{"compound": "ZnTe", "system": "biaxially strained by +0.5% in the (001) plane", "method": "DFT-PBEsol", "atomic volume [Å3/atom]": 28, "expt.": "unstrained ZnTe (F-43m): volume 28.22 Å³/atom (diffraction)"}
{"compound": "CsCl-type RhIn", "space_group": "Pm-3m", "method": "optB88-vdW", "computed energy band gap [eV]": 0.0}
{"compound": "layered α-LiAlO₂", "method": "DFT-PBE", "atomic volume [Å3/atom]": 8, "expt.": "LiAlO2 (P41212): volume 10.52 Å³/atom (diffraction)"}
{"compound": "rhombohedral RuMo", "space_group": "#166", "system": "at the lattice parameters of RuNi", "method": "DFT-PBEsol", "⟨dNN⟩ [Å]": 2.557, "mean Mo-site bond distance (CN = 12) [Å]": 2.572}
{"compound": "SiGe", "space_group": "P-6m2", "method": "GFN1-xTB (tight binding)", "atomic volume [Å3/atom]": 23}
{"compound": "orthorhombic SnSi₃", "space_group": "#42", "method": "GFN1-xTB (tight binding)", "atomic volume [Å3/atom]": 25}
{"compound": "In2BP2As", "space_group": "I-4m2", "method": "DFT-PBEsol", "C44 [GPa]": 37.98, "VRH Poisson's ratio": 0.321, "Vickers hardness (empirical model) [GPa]": 4.916, "longitudinal wave speed cL in a polycrystal [km/s]": 4.963, "S-wave velocity of the polycrystalline material [km/s]": 2.547, "Debye temperature from elastic constants [K]": 308.8}
{"compound": "AuCuIn2", "space_group": "P-3m1", "method": "DFT-PBEsol", "C13 [GPa]": 73.11, "C33 [GPa]": 146.7, "C44 [GPa]": 37.05, "direction-averaged ωp [eV]": 8.133, "basal-plane Drude plasma energy ħω_p [eV]": 8.359, "free-carrier plasma energy in the c direction [eV]": 7.663}
{"compound": "tetragonal B₃N₂P", "space_group": "#119", "method": "MACE-MPA-0+D3(BJ) (machine-learned potential)", "remark": "doubtful: it relaxed to a cell whose proportions differ from the given one's by over 8%", "shear modulus (VRH average) [GPa]": 137.1, "E_VRH [GPa]": 344.6, "C11 [GPa]": 392.5, "C12 [GPa]": 110.5, "C13 [GPa]": 179.7, "C33 [GPa]": 415.4}
{"compound": "tetragonal NiRhAl₂", "space_group": "#123", "method": "DFT-PBEsol", "atomic volume [Å3/atom]": 13}
{"compound": "alpha-GeTe", "space_group": "R3m", "system": "at 4.5 GPa", "method": "DFT (LDA)", "remark": "doubtful: the gap is so narrow that the bands may be crossed or inverted", "computed energy band gap [eV]": 0.0, "expt.": "GeTe (distorted rock salt, R3m) at ambient pressure: band gap 0.6 eV"}
{"compound": "TiOs", "space_group": "Pm-3m", "system": "on the lattice of HfOs", "method": "rev-vdW-DF2", "density of states N(E) averaged over approximately EF ± 0.2 eV [states/eV per atom]": 0.224, "shear modulus (VRH average) [GPa]": 86.76, "E_VRH [GPa]": 210.3, "C11 [GPa]": 272.2, "C12 [GPa]": 46.37, "C44 [GPa]": 72.66}
{"compound": "BeHgS2", "space_group": "R3m", "system": "+2.4% uniaxial strain along [0001]", "method": "DFT-PBEsol", "unit-cell edge length a [Å]": 3.693, "lattice constant c [Å]": 19.64, "density [g/cm3]": 5.879, "⟨dNN⟩ [Å]": 2.204, "shortest Be–neighbor distance in the first coordination shell [Å]": 2.059, "longest Be bond length in the first coordination shell [Å]": 2.229}
{"compound": "tetragonal LaAuSb₂", "space_group": "#129", "method": "DFT-PBEsol", "shear modulus (VRH average) [GPa]": 34.27, "E_VRH [GPa]": 89.23, "C11 [GPa]": 125.6, "C12 [GPa]": 54.44, "C13 [GPa]": 58.22, "C33 [GPa]": 90.29}
{"compound": "strontiofluorite (SrF₂)", "method": "DFT-PBEsol", "remark": "without LO-TO splitting", "maximum zone-center phonon frequency (no LO-TO splitting) [cm^-1]": 284, "expt.": "highest zone-centre phonon 383 cm⁻¹ (fluorite, 300 K)"}
{"compound": "wurtzite BP", "space_group": "P63mc", "method": "PET-OMAD-S (machine-learned potential)", "bulk modulus K [GPa]": 162, "expt.": "BP (diamond-like, F-43m): bulk modulus 174 GPa"}